- TiSi$_{3}$C$_{3}$Sn (space group #156): rVV10 cell volume per atom 13.7 Å^3/atom
- CaPbZr2O6 (space group Pmm2), at 2.5 GPa: HSE06@PBE calculated energy band gap 4.66 eV
- Na$_{2}$CuCrF$_{6}$ (space group #58): r2SCAN maximum site-projected spin moment 2.880 Bohr magnetons
- InGaP2 (space group P3m1): r2SCAN cell volume per atom 23.0 Å^3/atom
- Ti$_{5}$Ga$_{4}$ (space group #193): r2SCAN lattice parameter a 7.826 angstrom, lattice parameter c 5.399 angstrom, ρ$_{calc}$ 6.010 g/cc, average nearest-neighbor distance 2.637 angstrom, shortest Ga–neighbor distance in the first coordination shell 2.608 angstrom, distance from Ga to its farthest first-shell neighbor 2.799 angstrom [measured: a = 7.861, c = 5.452 Å (diffraction)]
- rhombohedral WS$_{2}$: HSE06@PBE calculated energy band gap 1.35 eV [measured: optical gap 2.07 eV (3R)]
- CdZnO2 (space group Pmc21), Pm order with 67% unlike pairs: r2SCAN (remark: doubtful: it includes the strain energy of another functional's geometry) relative energy E$_{rel}$ (reference: P3m1 ordering) -43.97 meV/atom
- SnGeSe4, sheet: PBE calculated lowest direct bandgap 0.414 eV
- Mn6Rh6NiGa2 (space group Fd-3m): PBE maximum site-projected spin moment 3.530 Bohr magnetons
- Cd2ZnS2Se (space group I-4m2), +0.5% biaxial strain in the (001) plane: Stillinger-Weber (force field) (remark: without LO-TO splitting) highest-frequency Γ mode without LO–TO splitting 430 cm⁻¹
- CdTiPAs (space group R3m), -2% biaxial strain in the (0001) plane: PBEsol cell volume per atom 23.8 Å^3/atom
- TiO2 (space group Fd-3m): PBE calculated energy band gap 3.23 eV [measured: TiO2 (phase not stated): band gap 3.03 eV (0 K)]
- SrNi$_{3}$In$_{3}$ (space group #59): PBE lattice parameter a 4.219 angstrom, b lattice parameter 7.662 angstrom, lattice parameter c 8.506 angstrom
- ferroelectric LiNbO$_{3}$: HSE06@PBE calculated energy band gap 5.46 eV [measured: optical gap 3.81 eV (optical absorption)]
- Cs$_{3}$Rb$_{5}$MnO$_{6}$ (space group #9): r2SCAN maximum site-projected spin moment 2.720 Bohr magnetons
- CoPdNi$_{2}$Si$_{8}$ (space group #8): SCAN (remark: doubtful: it includes the strain energy of another functional's geometry) E$_{f}$ -0.36 eV/atom
- La$_{2}$NP (space group #166): r2SCAN (remark: doubtful) average DOS within approximately ±0.2 eV of the Fermi level 0.048 states/eV per atom
- LaAgO$_{2}$ (space group #194), external pressure of 5 GPa: PBE frequency of the lowest Γ-point optical mode (negative values denote imaginary frequencies) 11.20 cm⁻¹, one-third of the trace of the high-frequency dielectric tensor 4.840, n$_{avg}$ (long-wavelength limit, mean over directions) 2.200
- RuCuAl$_{4}$ (space group #65): r2SCAN cell volume per atom 13.9 Å^3/atom
- Hg$_{4}$S$_{2}$SeTe (space group #156), -2% equibiaxial strain in (11$\bar{2}$0): PET-OMat-S (machine-learned potential) E$_{strain}$ 4.679 meV/atom, avg. in-plane stress (+ = tension) -1.184 GPa
- LiHNb2O6 (space group R3): r2SCAN cell volume per atom 9.7 Å^3/atom
- ZrO2 (space group C2/m): PBEsol directionally averaged hole effective mass (harmonic mean) 4.109 mₑ
- Cs$_{2}$SnBr$_{6}$ (space group #225): rSCAN cell volume per atom 36.6 Å^3/atom
- Y2GeSiO7 (space group Cm): PBEsol electron effective mass m* 0.47 mₑ